{"formula": "orthorhombic SrRhSn4", "sg": "Cmcm, #63", "xc": "DFT-r2SCAN", "bulk modulus B [GPa]": 66}
{"formula": "defect chalcopyrite HgGa2Se4", "measured": "bulk modulus = 39 GPa (powder, high-pressure XRD to 13.2 GPa in methanol-ethanol)", "xc": "r2SCAN+rVV10", "bulk modulus B [GPa]": 41}
{"formula": "rhombohedral Sc4Pt3Sn", "sg": "R-3m, #166", "xc": "DFT-r2SCAN", "bulk modulus B [GPa]": 127}
{"formula": "Ta5NbSn2", "sg": "P-4m2", "xc": "DFT-r2SCAN", "bulk modulus B [GPa]": 188}